Calculated properties

Within r²SCAN+U, orthorhombic Cs2CaCoO4 (Pmn21) is found to have a volume of 20 Å³/atom. triclinic MnMo2O8 (P-1) was studied in r²SCAN+U, where its largest local moment equals 2.58 μB, its spontaneous magnetization equals 0.00 T and its FM stabilisation energy against the most favourable competing order equals -8 meV per magnetic atom. Within DFT-r2SCAN, orthorhombic Cu2GeSe3 (Imm2) is found to have a volume of 22 Å³/atom. Measurements on Cu2GeSe3 (Cc) find a volume of 21.48 Å³/atom (293 K, diffraction). orthorhombic ThOsIn (Pnma) was studied in DFT-r2SCAN, where its enthalpy of formation equals -0.4 eV/atom.